Computed values

crystal; symmetry; case; theory; remark; result; lab value
(11-20)-oriented U2PN2 surface; P-3m1; 7.5 Å film; PBEsol; -; "DOS near EF (about ±0.2 eV) 1.702 states/eV per atom; spin polarization around the Fermi energy 68.70 %"; -
nickel; Fm-3m; vanadium on a lattice site, 1 in 27; BEEF-vdW; doubtful; substitution energy E_sub -0.8 eV; -
Y6AlTe2; P-62m; -; N12; -; calculated band-gap energy 0.0 eV; -
(010)-oriented Zr2VN3 surface; Immm; 6.7 Å film; PBEsol; -; "DOS near EF (about ±0.2 eV) 0.499 states/eV per atom; spin polarization around the Fermi energy -3.79 %; maximum spin magnetic moment on a single atom 0.487 Bohr magnetons"; -
(10-10)-oriented ZrNbMn4 surface; P-3m1; 12.5 Å film; r²SCAN+rVV10; -; WF 4.0 eV; -
Zn5Se2Te3; Imm2; -; GW (G0W0 from HSE06); -; "calculated largest gap near EF 2.252 eV; calculated occupied-unoccupied gap 2.252 eV"; -
TaNbW6; Cmmm; C_i^{×}, 32-atom cell; HSE06; -; DOS near EF (about ±0.4 eV) 0.321 states/eV per atom; -
BeCd3HgS5; P1; -; HSE06; -; volume per atom 23 Å^3/atom; -
TaZn2; P6_3/mmc; Ga_Zn (6-fold site), 12.5% Ga; PBEsol; -; DOS near EF (about ±0.4 eV) 0.409 states/eV per atom; -
Fr2CdTe2; Ibam; Sb substituting for Te, 1 in 12; PBEsol; -; "total spin moment per cell 1 Bohr magnetons; maximum spin magnetic moment on a single atom 0.379 Bohr magnetons"; -
(10-11)-oriented V7W6 surface; R-3m; 12.6 Å film; PBEsol; -; γ_surf 3.3 J/m²; -
Ca3Pd4Bi2; C2/m; neutral Pd vacancy (9-fold site), 36-atom cell, from the pure elements; r²SCAN+SOC; doubtful: it includes the strain energy of another functional's geometry; energy of formation 0.9 eV; -
ScRhGaAl4; P4/mmm; V_Al^{×}, 28-atom cell; r2SCAN; -; DOS near EF (about ±0.4 eV) 0.335 states/eV per atom; -
Ca2NiWO6; P2_1/c; -; LDA; -; maximum spin magnetic moment on a single atom 1.526 Bohr magnetons; ordered moment 1.94 μB (for Ni, at 10 K, by neutron diffraction, on a powder)
Cs2Rb2AgAu3S2Se2; P1; -; r2SCAN; -; electron effective mass m* 0.38 m_e; -
(001)-oriented Sr2SiF8 surface; C2/m; 13.1 Å film; WC; -; ionization energy 6.3 eV; -
Ir2Pt; I4/mmm; -; MS-B86bl; -; "DOS near EF (about ±0.2 eV) 1.191 states/eV per atom; mean Fermi velocity ⟨vF⟩ 4.914 10⁵ m/s"; -
ZrSHBr; R3m; -; HSE06+D3(BJ); -; calculated min. direct gap 3.021 eV; -
CuAg2TaSSe3; Cm; -; HSE06; doubtful: it includes the strain energy of another functional's geometry; formation energy per atom -0.6 eV per atom; -
CoPt3; Pm-3m; -; vdW-DF-cx+SOC; -; net spin moment 0.7 μ_B/atom; saturation moment per atom 0.7 μB
A-type lanthanum sesquioxide; -; Eu_La, 1 in 18; HSE06; -; "calculated occupied-unoccupied gap 3.359 eV; total spin moment per cell 6 Bohr magnetons; maximum spin magnetic moment on a single atom 5.965 Bohr magnetons"; -
BaMgO2; P4/nmm; (100) surface, 9.8 Å film; HSE06; -; calculated min. direct gap 3.889 eV; -
(100)-oriented TiPt5 surface; Cmmm; 7.7 Å film; r2SCAN; -; DOS near EF (about ±0.2 eV) 0.790 states/eV per atom; -
In4GaBAs6; P1; neutral Ga-on-In antisite (site 4 of 4), 36-atom cell, from the pure elements; r²SCAN+D3(BJ); doubtful: it includes the strain energy of another functional's geometry; energy of formation -0.2 eV; -
In5GaP6; P3m1; -; r2SCAN; -; "cell parameter a 4.113 Å; lattice parameter c 20.33 Å"; -
InGa5Al2N8; P-4m2; Si_N (next to 1 Al and 3 Ga), 1 in 16; r2SCAN; -; substitution energy E_sub 5.6 eV; -
BaLaAu2Sn2; P-3m1; (11-20) surface, 4.8 Å film; PET-OMat-S (machine-learned potential); -; γ_surf 0.7 J/m²; -
trirutile-type magnesium ditantalate; -; Cu_Mg, 1 in 4; HSE06; doubtful: it includes the strain energy of another functional's geometry; substitution energy E_sub 4.9 eV; -
GaAl6P2As5; R3m; V_As^{×} (site 1 of 5), 42-atom cell; r²SCANh; -; calculated occupied-unoccupied gap 0.000 eV; -
Zr2N2S; P-3m1; (11-20) surface, 7.2 Å film; HLE17; -; electron affinity χ 4.1 eV; -
Zr2RuGe2; P4/mbm; V_Zr^{×}, 30-atom cell, from the pure elements; PET-MAD-S 1.6 (machine-learned potential); -; energy of formation 2.6 eV; -
(10-10)-oriented Co3Si2 surface; P-3m1; 9.7 Å film; PBEsol; -; DOS near EF (about ±0.2 eV) 0.763 states/eV per atom; -